Computed values

Hf2GaC (space group R-3m) by DFT-r2SCAN => average volume per atom 16 A^3/atom
HfTiZnN (space group Cmcm) by DFT-PBEsol => average volume per atom 13 A^3/atom
SrAuGa2Sn (space group Imm2) by PET-MAD-S 1.6 (machine-learned potential) => average volume per atom 23 A^3/atom
Sc4C2SbTe (space group P-6m2) by DFT-PBEsol => average volume per atom 18 A^3/atom
Pd4Pt2Ge3 (space group Amm2) by r2SCAN+SOC => average volume per atom 15 A^3/atom
Sr8Ca (space group I4/mmm) by BLYP => average volume per atom 50 A^3/atom
Ir4BiSb3Se4 (space group R3) by DFT-HSE06 => average volume per atom 20 A^3/atom
Ta2WCo12 (space group I4/m) by DFT-PBEsol => average volume per atom 11 A^3/atom
TiMoS4 (space group Cm) by r2SCAN+D3(BJ) => average volume per atom 18 A^3/atom
GdCu4Ga (space group F-43m) by DFT-PBEsol => average volume per atom 15 A^3/atom
BaCaMg2Bi4 (space group Imma) by SevenNet-0 (machine-learned potential) => average volume per atom 33 A^3/atom
Ba6PdAg5 (space group Cmmm) by MACE-MPA-0 (machine-learned potential) => average volume per atom 34 A^3/atom
Ag12CuAu (space group Cmmm) by EAM (force field) => average volume per atom 17 A^3/atom
MgLaIrSi2 (space group I-4m2) by N12 => average volume per atom 18 A^3/atom
NaBa2O6I (space group Fm-3m) by DFT-PBEsol => average volume per atom 15 A^3/atom
Sc3RhNi2Si2Ge (space group Pm) by DFT-r2SCAN => average volume per atom 15 A^3/atom
Cs2BaHg2S4 (space group C2/m) by DFT-r2SCAN => average volume per atom 33 A^3/atom
Li2RaSnSe4 (space group I-42m) by DFT-r2SCAN => average volume per atom 28 A^3/atom
CeRh2B2C (space group I4/mmm) by PET-OMat-S (machine-learned potential) => average volume per atom 13 A^3/atom [experimental value: volume = 12.52 Å³/atom (diffraction)]
In2Al3GaSe6 (space group Cm) by HSE06+D3 => average volume per atom 27 A^3/atom
MgCu2SiSe4 (space group I-42m) by PET-OMat-S (machine-learned potential) => average volume per atom 22 A^3/atom [experimental value: MgCu2SiSe4 (Pmn21): volume = 21.98 Å³/atom (293 K, diffraction)]
In3GaAs2Sb2 (space group Amm2) by GAM => average volume per atom 33 A^3/atom
MgAu2ZnAl (space group P3m1) by DFT-r2SCAN => average volume per atom 18 A^3/atom
Cd2ZnS2Te (space group Imm2) by PET-MAD-S 1.6 (machine-learned potential) => average volume per atom 26 A^3/atom